DFT results

Calculations on GeSnSe2 (P4mm) with rev-vdW-DF2 yield a ρ_calc of 5.623 g cm⁻³, an average nearest-neighbor distance of 2.762 angstrom, a cell length a of 5.002 angstrom and an average distance from the Se site to its 4 nearest neighbors of 2.802 angstrom.

With DFT-PBEsol, we obtain for niobium pentoxide (P2/m, no. 10) a ρ_calc of 4.601 g cm⁻³, an average nearest-neighbor distance of 1.918 angstrom, a cell length a of 3.831 angstrom, a length of lattice vector b of 3.844 angstrom, a lattice parameter c of 6.746 angstrom and a β (conventional cell) of 105.0 deg. As measured, it has a density of 4.55 g/cm³ (H-Nb2O5) and a = 21.08, b = 3.83, c = 19.33 Å (298 K, powder X-ray diffraction, on the paper's own axes).

Calculations on Al1 N4 Y3 (R-3m, no. 166) with DFT-PBE yield a ρ_calc of 5.506 g cm⁻³, an average nearest-neighbor distance of 2.343 angstrom, a cell length a of 3.358 angstrom, a lattice parameter c of 32.41 angstrom and an average distance from the Al site to its 6 nearest neighbors of 2.236 angstrom.

With DFT-r2SCAN, we obtain for HfW2ZrSi4 (Pm) a ρ_calc of 9.936 g cm⁻³, an average nearest-neighbor distance of 2.555 angstrom, a cell length a of 6.236 angstrom, a length of lattice vector b of 4.039 angstrom, a lattice parameter c of 9.954 angstrom and a β (conventional cell) of 91.78 deg.

Calculations on S1 Se3 V1 W1 (P3m1, no. 156) with rev-vdW-DF2 yield a ρ_calc of 7.220 g cm⁻³, an average nearest-neighbor distance of 2.477 angstrom, a cell length a of 3.276 angstrom, a lattice parameter c of 12.47 angstrom and an average distance from the W site to its 6 nearest neighbors of 2.560 angstrom.

Calculations on Re2 Ta1 Te8 W1 (Pm, no. 6) with PBE+D3(BJ) yield a ρ_calc of 9.943 g cm⁻³, an average nearest-neighbor distance of 2.717 angstrom, a cell length a of 6.284 angstrom, a length of lattice vector b of 3.469 angstrom, a lattice parameter c of 13.47 angstrom and a β (conventional cell) of 91.09 deg.

With DFT-PBE, we obtain for Sn1 Ta3 Te6 (P63/mcm, no. 193) a ρ_calc of 7.965 g cm⁻³, an average nearest-neighbor distance of 2.842 angstrom, a cell length a of 6.482 angstrom, a lattice parameter c of 16.35 angstrom and an average distance from the Te site to its 3 nearest neighbors of 2.812 angstrom.

With DFT-PBEsol, we obtain for MnSnNAs (P3m1) a ρ_calc of 6.140 g cm⁻³, an average nearest-neighbor distance of 2.076 angstrom, a cell length a of 3.406 angstrom, a lattice parameter c of 7.066 angstrom and an average distance from the As site to its 3 nearest neighbors of 2.341 angstrom.

With DFT-r2SCAN, we obtain for Cu1 La1 O4 Sr1 (Cmmm, no. 65) a ρ_calc of 6.373 g cm⁻³, an average nearest-neighbor distance of 2.114 angstrom, a cell length a of 5.419 angstrom, a length of lattice vector b of 12.60 angstrom and a lattice parameter c of 5.405 angstrom.

With DFT-PBEsol, we obtain for Ba2 Nb1 O12 Sc4 Zr1 (Pm, no. 6) a ρ_calc of 5.525 g cm⁻³, an average nearest-neighbor distance of 2.130 angstrom, a cell length a of 5.389 angstrom, a length of lattice vector b of 8.147 angstrom, a lattice parameter c of 5.685 angstrom and a β (conventional cell) of 90.15 deg.

With DFT-PBEsol, we obtain for Be12 Zr1 (I4/mmm, no. 139) a ρ_calc of 2.822 g cm⁻³, an average nearest-neighbor distance of 2.182 angstrom and an average distance from the Zr site to its 20 nearest neighbors of 2.742 angstrom.

Calculations on Ca3 Mn1 Re1 S7 (I4mm, no. 107) with DFT-PBEsol yield a ρ_calc of 3.897 g cm⁻³, an average nearest-neighbor distance of 2.424 angstrom, a cell length a of 4.460 angstrom, a lattice parameter c of 25.10 angstrom and a d_avg (S site to first-shell neighbours) of 2.394 angstrom.

With DFT-PBEsol, we obtain for Ag1 C1 Ga1 (F-43m, no. 216) (remark: doubtful) a ρ_calc of 7.739 g cm⁻³.

Calculations on Mg1 Se2 Te3 Zn4 (I-4m2, no. 119) with DFT-PBEsol yield a ρ_calc of 5.194 g cm⁻³, an average nearest-neighbor distance of 2.559 angstrom, a cell length a of 4.226 angstrom, a lattice parameter c of 29.59 angstrom and an average distance from the Zn site to its 4 nearest neighbors of 2.583 angstrom.

Calculations on As3 In5 Sb2 (C2, no. 5) with DFT-r2SCAN yield a ρ_calc of 5.575 g cm⁻³, an average nearest-neighbor distance of 2.687 angstrom, a cell length a of 14.03 angstrom, a length of lattice vector b of 6.292 angstrom, a lattice parameter c of 9.924 angstrom and a β (conventional cell) of 134.9 deg.

With DFT-PBEsol, we obtain for cadmium phosphide (Pn-3m, no. 224) a ρ_calc of 5.752 g cm⁻³, an average nearest-neighbor distance of 2.655 angstrom, a cell length a of 6.131 angstrom and an average distance from the Cd site to its 4 nearest neighbors of 2.655 angstrom. Experiment gives Cd3P2 (Pn-3m) a = 6.06 Å (diffraction). Experiment gives Cd3P2 (P42/nmc) a density of 5.6 g/cm³ (300 K, X-ray).

Calculations on zinc-blende cadmium selenide with DFT-PBEsol yield a ρ_calc of 5.614 g cm⁻³, an average nearest-neighbor distance of 2.639 angstrom, a cell length a of 6.095 angstrom and an average distance from the Cd site to its 4 nearest neighbors of 2.639 angstrom. As measured, it has a density of 5.66 g/cm³ (zinc blende) and a = 6.052 Å (cubic).

Calculations on Cu2 Mg1 O4 (R3m, no. 160) with DFT-PBE yield a ρ_calc of 4.853 g cm⁻³, an average nearest-neighbor distance of 1.952 angstrom, a cell length a of 5.957 angstrom, a lattice parameter c of 14.39 angstrom and a minimum distance from Cu to any other atom of 1.887 angstrom.

Calculations on MnAu (Pm-3m) (+1% uniaxial strain along [001]) with DFT (LDA) yield a ρ_calc of 13.97 g cm⁻³, an average nearest-neighbor distance of 2.689 angstrom, a d_min(Au–first shell) of 2.689 angstrom, a longest Au bond length in the first coordination shell of 2.689 angstrom and an avg. transverse strain ε_T of -0.490 %.

Calculations on Mg3 S8 Zn5 (Pm, no. 6) with DFT-r2SCAN yield a ρ_calc of 3.292 g cm⁻³, an average nearest-neighbor distance of 2.354 angstrom, a cell length a of 9.246 angstrom, a length of lattice vector b of 3.877 angstrom, a lattice parameter c of 9.252 angstrom and a β (conventional cell) of 93.42 deg.

Calculations on B1 hafnium nitride with DFT-PBE yield a ρ_calc of 13.71 g cm⁻³, an average nearest-neighbor distance of 2.267 angstrom, a cell length a of 4.535 angstrom and an average distance from the Hf site to its 6 nearest neighbors of 2.267 angstrom. In the lab, HfN (Fm-3m) shows a density of 14 g/cm³ and a = 4.52 Å (fcc).

Calculations on Co1 Fe1 (R-3m, no. 166) with DFT-PBEsol yield a ρ_calc of 8.744 g cm⁻³, an average nearest-neighbor distance of 2.477 angstrom, a cell length a of 2.501 angstrom, a lattice parameter c of 12.08 angstrom and a minimum distance from Co to any other atom of 2.477 angstrom. When Co1 Fe1 (wairauite, Pm-3m) is measured, the density is 8.2 g/cm³.

Calculations on O8 Si3 Ti1 (R-3m, no. 166) (ordered R-3m structure with 50% unlike-atom pairs) with DFT-PBEsol yield a ρ_calc of 1.918 g cm⁻³, an average nearest-neighbor distance of 1.630 angstrom, a cell length a of 5.381 angstrom and a lattice parameter c of 53.89 angstrom.

With DFT-r2SCAN, we obtain for CsCl-type CuZr ([110] axis strained uniaxially by -0.5%) a ρ_calc of 7.458 g cm⁻³, an average nearest-neighbor distance of 2.815 angstrom, a d_min(Zr–first shell) of 2.815 angstrom, a longest Zr bond length in the first coordination shell of 2.821 angstrom and an avg. transverse strain ε_T of 0.218 %. Experimentally, unstrained CuZr (amorphous) has a density of 7.404 g/cm³.

With rev-vdW-DF2, we obtain for B2 N1 Sb1 (P-6m2, no. 187) a ρ_calc of 4.185 g cm⁻³, an average nearest-neighbor distance of 1.934 angstrom, a cell length a of 3.349 angstrom and an average distance from the Sb site to its 3 nearest neighbors of 1.934 angstrom.

With r²SCAN+D3(BJ), we obtain for S1 Se1 Zr1 (P21/m, no. 11) a ρ_calc of 4.611 g cm⁻³, an average nearest-neighbor distance of 2.596 angstrom, a cell length a of 6.057 angstrom, a length of lattice vector b of 3.728 angstrom, a lattice parameter c of 6.453 angstrom and a β (conventional cell) of 90.67 deg.

With DFT-PBEsol, we obtain for Li2 Lu1 (Fd-3m, no. 227) a ρ_calc of 4.817 g cm⁻³, an average nearest-neighbor distance of 3.008 angstrom, a cell length a of 8.046 angstrom and an average distance from the Lu site to its 16 nearest neighbors of 3.373 angstrom.

With rVV10, we obtain for Sc2 Sn1 Te4 (R-3m, no. 166) a ρ_calc of 5.380 g cm⁻³, an average nearest-neighbor distance of 2.987 angstrom, a cell length a of 4.275 angstrom, a lattice parameter c of 42.06 angstrom and an average distance from the Sn site to its 6 nearest neighbors of 3.192 angstrom.

With DFT-PBE, we obtain for Ge1 O1 S4 Ti3 (P-6m2, no. 187) a ρ_calc of 3.726 g cm⁻³, an average nearest-neighbor distance of 2.287 angstrom, a cell length a of 7.196 angstrom, a lattice parameter c of 3.582 angstrom and an average distance from the Ti site to its 5 nearest neighbors of 2.491 angstrom.

Calculations on ilmenite-type lithium niobate (R-3, no. 148) with DFT (LDA) yield a ρ_calc of 4.630 g cm⁻³, an average nearest-neighbor distance of 1.924 angstrom, a cell length a of 5.148 angstrom, a lattice parameter c of 13.86 angstrom and a minimum distance from Nb to any other atom of 1.881 angstrom. In the lab, it shows a = 5.212, c = 14.356 Å (powder, Powder X-ray Rietveld refinement). In the lab, LiNbO3 (R3c) shows a density of 4.7 g/cm³ (single crystal, Li-deficient).

With DFT-PBE, we obtain for Ga2 Ge2 Te5 (Cm, no. 8) a ρ_calc of 5.876 g cm⁻³, an average nearest-neighbor distance of 2.742 angstrom, a cell length a of 13.30 angstrom, a length of lattice vector b of 5.908 angstrom, a lattice parameter c of 9.137 angstrom and a β (conventional cell) of 133.4 deg.

Calculations on C1 Mo1 N3 Nb3 (Pmm2, no. 25) with DFT-r2SCAN yield a ρ_calc of 8.271 g cm⁻³, an average nearest-neighbor distance of 2.160 angstrom, a cell length a of 3.114 angstrom, a length of lattice vector b of 4.352 angstrom, a lattice parameter c of 6.351 angstrom and an average distance from the Mo site to its 6 nearest neighbors of 2.227 angstrom.